Simulation summary

Formula; Space group; Theory; Computed widest gap near the Fermi level [eV]; Computed gap between filled and empty levels [eV]; observed
GaAl2N3; Immm; PBEsol; 2.460; 2.460; GaAl2N3 (alloy, P63mc): band gap = 4.87 eV (film, optical transmittance and reflectance)